Task: estimate the r2SCAN meta-GGA result for Ca3HfSnO7 in I4mm.
Answer: calculated direct gap E_g,dir 4.298 eV

Q: What does SevenNet-0+D3(BJ) (machine-learned potential) give for KTaO3 in Pm-3m (relaxed from Pm-3m)?
A: The G_H is 116.2 GPa, the Young's modulus (Voigt–Reuss–Hill average) is 289.8 GPa, the elastic stiffness constant C11 is 418.5 GPa, the elastic stiffness constant C12 is 76.82 GPa, the elastic stiffness constant C44 is 89.43 GPa and the Poisson's ratio (Hill) is 0.247.
In the lab, KTaO3 (Pm-3m) shows a shear modulus of 124 GPa, a Young's modulus of 316 GPa, a C11 of 393.6 GPa, a C12 of 102.7 GPa (cubic perovskite, single crystal, Brillouin scattering), a C44 of 109 GPa (at room temperature) and a Poisson's ratio of 0.27.

Task: estimate the r2SCAN meta-GGA result for GaAlO3 in P2/m (remark: doubtful).
Answer: directional harmonic mean hole mass ⟨1/m_h*⟩⁻¹ 2.281 m0

Task: estimate the rev-vdW-DF2 result for Sb2Ga2SSe5 in Cm (+0.75% uniaxial strain along [001]).
Answer: strain energy per atom 0.217 meV atom⁻¹ and axial stress under uniaxial loading (tensile positive) 0.433 GPa

Task: estimate the DFT (PBEsol) result for CsNa2NbSe4 in I-42m.
Answer: E_f -1.0 eV per atom

Q: What does r2SCAN meta-GGA give for Rh5Ge in C2/m (under biaxial strain of -3% in the (001) plane)?
A: The a-axis length is 4.527 Å, the unit-cell edge length b is 7.878 Å, the lattice constant c is 4.718 Å, the theoretical density is 12.22 g/cm^3, the mean nearest-neighbor separation is 2.609 Å and the minimum first-shell distance around Ge is 2.614 Å.

Q: What does DFT (PBEsol) give for In2PbMgCl6 in R-3?
A: The directional harmonic mean hole mass ⟨1/m_h*⟩⁻¹ is 1.306 m0.

Q: What does r2SCAN meta-GGA give for SnSiO4 in Cc (+1.5% shear strain between [001] and [010])?
A: The strain energy per atom is 0.048 meV atom⁻¹ and the τ_shear is 0.089 GPa.

Q: What does WC give for a two-dimensional structure of CoI2?
A: The calculated energy gap is 0.0 eV.

Task: estimate the HSE06+D3 result for Kr in Fm-3m.
Answer: effective mass of electrons 0.53 m0
As measured, Kr (solid, Fm-3m) has an electron mass of 0.5 m_e (from Wannier series of methyl iodide impurity, impurity absorption spectra).

Q: What does PET-MAD-S 1.6 (machine-learned potential) give for AuCu2Hg in I-4m2 (remark: without LO-TO splitting)?
A: The highest Γ-point phonon frequency is 152 cm⁻¹.

Task: estimate the DFT (PBEsol) result for Cr7Si in Pm-3.
Answer: R at 589 nm 65.64 %, refractive index n (λ = 589 nm) 4.131, imaginary refractive index (589 nm) 4.666, refractive index n (λ = 193 nm) 1.079 and imaginary refractive index (193 nm) 2.567

Task: estimate the r2SCAN meta-GGA result for V2WSiGe5 in P1.
Answer: volume per atom 14 Å³/atom

Q: What does r2SCAN meta-GGA give for Sr2WO4 in I4/mmm (under biaxial strain of +2% in the (100) plane)?
A: The volume per atom is 14 Å³/atom.

Q: What does revPBE0 give for As3N5 in C2/c?
A: The calculated energy gap is 4.2 eV.

Q: What does HSE06 hybrid DFT give for TiZnMg2 in P4/mmm?
A: The volume per atom is 18 Å³/atom.

Task: estimate the DFT (PBEsol) result for ScBi2AlGaN5 in Cm.
Answer: volume per atom 15 Å³/atom

Q: What does HISS give for CaMg6Lu in P-6m2?
A: The electronic DOS in a window of about ±0.2 eV centered on the Fermi energy is 0.597 states/eV per atom.

Q: What does AM05 give for ThS2 in P4/nmm?
A: The volume per atom is 22 Å³/atom.
As measured, ThS2 (Pnma) has a volume of 22.29 Å³/atom (diffraction).

Q: What does DFT (PBEsol) give for TcCuF6 in R-3?
A: The volume per atom is 12 Å³/atom.

Q: What does HSE06 hybrid DFT give for HgPbZn2S3Se in Cm?
A: The E_f is -0.6 eV per atom.

Q: What does ωB97X give for GeSn3S7Se in R3m?
A: The calculated energy gap is 5.8 eV.

Q: What does r2SCAN meta-GGA give for Ba4MgAgSn4 in Cm (+4.5% shear deformation between [100] and [010])?
A: The mean nearest-neighbor separation is 3.185 Å, the minimum first-shell distance around Ba is 3.480 Å and the maximum distance from Ba to its first-shell neighbors is 4.730 Å.

Task: estimate the DFT (PBEsol) result for BaAgCl6 in R-3m.
Answer: E_f -1.1 eV per atom

Task: estimate the MACE-MPA-0 (machine-learned potential) result for GaB2 in P6/mmm.
Answer: G_H 49.92 GPa, Young's modulus (Voigt–Reuss–Hill average) 138.7 GPa, elastic stiffness constant C11 374.2 GPa, elastic stiffness constant C12 191.1 GPa, elastic stiffness constant C13 114.8 GPa and elastic stiffness constant C33 315.2 GPa

Task: estimate the LAK result for Ni5CuAl4 in P4/mmm (remark: doubtful: it includes the strain energy of another functional's geometry).
Answer: E_f -0.5 eV per atom

Task: estimate the HSE06 hybrid DFT result for B4N3Sb in Amm2 (lattice fixed to that of B4N3As).
Answer: calculated energy gap 0.0 eV

Q: What does HSE06+D3(BJ) give for V2Pt3S4Se6 in P3m1 (-0.75% biaxial strain in the (0001) plane)?
A: The calculated energy gap is 0.0 eV.

Q: What does r2SCAN meta-GGA give for Y4Li2InGa in R-3m (lattice fixed to that of Y4Ag2InGa)?
A: The mean nearest-neighbor separation is 3.100 Å and the mean distance between the lithium site and the 14 closest atoms is 3.377 Å.

Q: What does r2SCAN meta-GGA give for FeRhNi2 in P4/mmm?
A: The a-axis length is 3.595 Å, the lattice constant c is 3.681 Å, the theoretical density is 9.638 g/cm^3 and the mean nearest-neighbor separation is 2.542 Å.

Q: What does MACE-MPA-0 (machine-learned potential) give for VSi2C3 in P3m1 (P = 6 GPa)?
A: The volume per atom is 11 Å³/atom.

Q: What does SCAN give for In2Bi3Sb in P-6m2 (remark: doubtful: the k-mesh, or the interpolation on it, may be too coarse)?
A: The electronic DOS in a window of about ±0.2 eV centered on the Fermi energy is 0.537 states/eV per atom.